crystal  symmetry  case  theory  remark  result  experiment
C8H6Br4  P-1  at 4 GPa  DD-RSH-CAM+SOC  -  theoretical bandgap 4.89 eV  -
AlIn2GaP3Sb  Pm  +0.8% biaxial strain in the (001) plane  HSE06  -  theoretical bandgap 1.10 eV  -
C20H17ClN2O4  P1  -  rVV10  -  V/N 9.7 Å^3/atom  volume = 10.29 Å³/atom (296 K, diffraction)
LaYAsSb  R3m  -  r2SCAN  -  near-Fermi-level density of states (DOS, window half-width ≈ 0.2 eV) 0.096 states/eV per atom; Voigt–Reuss–Hill shear modulus 40.89 GPa; polycrystalline Young's modulus (Hill) 101.7 GPa; C11 115.7 GPa; C12 34.87 GPa; C13 46.75 GPa  -
Pb2ScBiO6  R-3  +1.5% uniaxial strain along [0001]  HSE06  -  V/N 14.2 Å^3/atom  -
Cd2 Se1 Sn2 Te3  I4/mmm, no. 139  -  HSE06  doubtful: it includes the strain energy of another functional's geometry  formation enthalpy -0.35 eV atom⁻¹  -
Sb1 Te1 U1  I4/mmm, no. 139  -  PBEsol  -  V/N 26.5 Å^3/atom  Sb1 Te1 U1 (P4/nmm): volume = 28.15 Å³/atom (diffraction)
NpCuPO  P4/nmm  +2.4% uniaxial strain along [001]  HSE06  -  maximum local spin moment 3.076 μ_B  -